First-principles data

- Pt1 V1 (P4/mmm), uniaxial strain ε = +1% along [001]: optB88-vdW lowest zone-center optical phonon frequency (negative if imaginary) 157.6 cm⁻¹
- MgFeO2 (I41/amd): MACE-MPA-0 (machine-learned potential) (remark: doubtful: it relaxed to a cell whose proportions differ from the given one's by over 8%) C44 73.35 GPa, polycrystalline Poisson's ratio ν (Hill average) 0.345, longitudinal wave velocity of the polycrystalline aggregate 6.733 km/s, aggregate shear-wave velocity VS 3.277 km/s, ΘD (elastic) 500.6 K
- Al1 B2 Ga1 N4 (R3m): r2SCAN formation energy -0.9 eV per atom
- D022 Pd₃In, at p = 2.5 GPa: HSE06 lowest zone-center optical phonon frequency (negative if imaginary) 138.5 cm⁻¹
- As1 Ga5 P1 Sb3 (R3m): r2SCAN cell volume per atom 26 Å³ per atom
- Ag2 Ba1 Ca1 F2 Te2 (P4mm): PBEsol lowest zone-center optical phonon frequency (negative if imaginary) 51.62 cm⁻¹, average ε∞ 6.891, n_avg (long-wavelength limit, mean over directions) 2.625
- Ti2SSeTe2 (P3m1), -1.2% biaxial strain in the (0001) plane: r²SCAN+rVV10 (remark: without LO-TO splitting) highest Γ-point phonon frequency 351 cm⁻¹
- K1 Na2 P1 S4 (I-42m): PET-OMat-S (machine-learned potential) GH 8.76 GPa, Young's modulus (Voigt–Reuss–Hill average) 23.31 GPa, C11 47.94 GPa, C12 14.09 GPa, C13 16.23 GPa, C33 25.81 GPa
- InGaSeTe (P3m1), -1.5% biaxial strain in the (0001) plane, other dimensions held: rVV10 lowest zone-center optical phonon frequency (negative if imaginary) 17.13 cm⁻¹
- Cs2 Li1 Na1 Se4 Zn2 (C222): PBEsol B0 26 GPa
- Mg2 O3 Zn1 (Immm): HSE06 cell volume per atom 11 Å³ per atom
- As2 La1 Ni1 Pd1 (F222): PET-OMat-S (machine-learned potential) highest Gamma-point phonon wavenumber of the calculated cell 226.5 cm⁻¹, ΔH_mix relative to LaNi₂As₂ (I4/mmm) and LaPd₂As₂ (I4/mmm) 37.24 meV/atom
- Ge1 I1 K1 O6 (P312): optB88-vdW (remark: without LO-TO splitting) highest Γ-point phonon frequency 634 cm⁻¹
- Ge1 S6 Ti1 Zr1 (P3m1): r²SCAN+D3(BJ) mh* (harmonic average over directions) 0.280 m_0
- K2NaLiZn2Te4 (C222): PBEsol B0 22 GPa
- Hf1 Nb1 Ta1 (I4mm): HSE06 (remark: without LO-TO splitting) highest Γ-point phonon frequency 190 cm⁻¹
- S2 Ti1 (R3m): HSE06+D3(BJ) lowest zone-center optical phonon frequency (negative if imaginary) 158.8 cm⁻¹
- Ba1 Ga1 Zn1 (P4/nmm): r2SCAN (remark: without LO-TO splitting) highest Γ-point phonon frequency 161 cm⁻¹
- GaAl2N3 (Immm), -0.8% uniaxial strain along [010]: MN12-SX theoretical bandgap energy 4.5 eV [lab value: GaAl2N3 (alloy, P63mc): band gap 4.87 eV (film, optical transmittance and reflectance)]
- As4 Ge1 Hg2 Sn1 (I-4): SCAN+rVV10 cell volume per atom 26 Å³ per atom
- Al4 Ge3 In1 La2 (Amm2): MACE-MPA-0 (machine-learned potential) formation energy -0.4 eV per atom
- As1 Nb1 (I4₁md), under +5.4% shear between [100] and [001]: N12 lowest zone-center optical phonon frequency (negative if imaginary) 155.2 cm⁻¹
- Al1 Nb1 Ti1 (Imm2): PBEsol DOS within ~0.2 eV of EF 0.986 states/eV per atom, average Fermi velocity 3.013 10⁵ m/s, GH 61.16 GPa, Young's modulus (Voigt–Reuss–Hill average) 160.3 GPa, Drude plasma energy ħω_p averaged over directions 4.276 eV, mean ρ0 × λ over crystal directions 9.878 10⁻¹⁶ Ω m²
- F1 K2 O2 Ru1 (P-3m1): r²SCAN+rVV10 magnetic moment per atom 0.2 μB per atom
- Ca1 N1 Pt1 (P4₂/mmc): HSE06 lowest zone-center optical phonon frequency (negative if imaginary) 61.58 cm⁻¹
- Cd1 Mg1 S1 Se1 (Cc): PBEsol mh* (harmonic average over directions) 0.426 m_0, GH 16.36 GPa, Young's modulus (Voigt–Reuss–Hill average) 44.58 GPa, highest Gamma-point phonon wavenumber of the calculated cell 342.5 cm⁻¹, polycrystalline Poisson's ratio ν (Hill average) 0.363, longitudinal wave velocity of the polycrystalline aggregate 4.318 km/s
- Co4 Ni1 Sc5 (P4/mmm), uniaxial strain ε = +2.4% along [100]: r2SCAN (remark: without LO-TO splitting) highest Γ-point phonon frequency 304 cm⁻¹
- Ca1 In4 La1 (Imm2): vdW-DF-C09 formation energy -0.5 eV per atom
- LiAlGe (F-43m): LDA cell volume per atom 17 Å³ per atom [lab value: volume 17.81 Å³/atom (293 K, diffraction)]
- La1 N1 Si2 Ti2 (I4/mmm), with the lattice vectors of LaRu₂Si₂N: PBEsol+DMFT largest long-lived d-shell local moment in the paramagnetic state 0.297 μ_B, instantaneous d-shell moment (maximum over sites) 1.677 μ_B, mass enhancement m*/m 1.228
- TiVWSi6 (Fmm2): PET-MAD-S 1.6 (machine-learned potential) B0 168 GPa
- Cu1 Ga3 Rh2 Sc3 (P-62m): HSE06 theoretical bandgap energy 0.0 eV